Simulation summary

PbZnSSe (space group P3m1), at 2 GPa by PBE → a-axis length 4.052 Å, unit-cell parameter c 23.29 Å, ρ 5.770 g cm⁻³, average nearest-neighbor distance 2.533 Å, ⟨d⟩ from the Zn site to its 4 NNs 2.450 Å
Ge7C (space group P-43m), (001) in-plane biaxial strain of -1.5% by PBEsol → ρ 5.545 g cm⁻³, average nearest-neighbor distance 2.215 Å, smallest first-neighbour distance of carbon 2.092 Å, maximum distance from C to its first-shell neighbors 2.092 Å, (001) out-of-plane strain 1.251 %
GaAl2Sb3 (space group Imm2), +2.25% strain applied along the [010] axis by PBEsol (remark: without LO-TO splitting) → highest-frequency Γ mode without LO–TO splitting 309 1/cm
gallium monoarsenide (space group I4mm), at 1.5 GPa by rVV10 (remark: without LO-TO splitting) → highest-frequency Γ mode without LO–TO splitting 216 1/cm; vs experiment: GaAs (F-43m) at ambient pressure: highest zone-centre phonon = 269 cm⁻¹ (far-infrared ellipsometry)
Ba2LaAg5S6 (space group C2/m) by MS2 → harmonic average of the effective mass of holes over crystal directions 0.863 m_e
B2NP (space group Pmm2), at 1.5 GPa by GFN1-xTB (tight binding) (remark: doubtful) → harmonic average of the effective mass of holes over crystal directions 0.500 m_e
molybdenum monophosphide (space group P-6m2), at 10 GPa by PBEsol → lowest optical-branch frequency at the BZ center (negative for an imaginary mode) 432.8 1/cm
GeSi2O6 (space group C222), at 9 GPa by PBEsol → a-axis length 5.064 Å, cell length b 8.590 Å, ρ 3.016 g cm⁻³, average nearest-neighbor distance 1.619 Å, smallest first-neighbour distance of silicon 1.598 Å, maximum distance from Si to its first-shell neighbors 1.611 Å
GeBr4 (space group P21/c), +3% biaxial strain in the (001) plane by rev-vdW-DF2 → calculated energy gap 2.6 eV
Mg2HgZnO4 (space group P4mm) by SevenNet-l3i5 (machine-learned potential) → average volume per atom 12 Å³ per atom
Sn3HgSe4 (space group R-3m) by LDA → calculated energy gap 0.0 eV
Mn2Ir4HgGe (space group R-3m), (0001) in-plane biaxial strain of +3%, no out-of-plane cell relaxation by LDA → net magnetic moment μ 1.0 μ_B/atom
RuNiAl2 (space group P4/mmm), (001) in-plane biaxial strain of +1.6% by MACE-MPA-0 (machine-learned potential) → average volume per atom 13 Å³ per atom
tausonite (strontium titanium trioxide), -1% strain applied along the [001] axis by PBE → average volume per atom 12 Å³ per atom; vs experiment: unstrained SrTiO3 (Pm-3m): volume = 11.85 Å³/atom (diffraction)
L12 Pd3Pt, at the lattice parameters of Pd3Fe by r²SCAN → calculated energy gap 0.0 eV
Ti2Ni2AlP (space group R3m) by PBE → formation energy per atom -0.7 eV per atom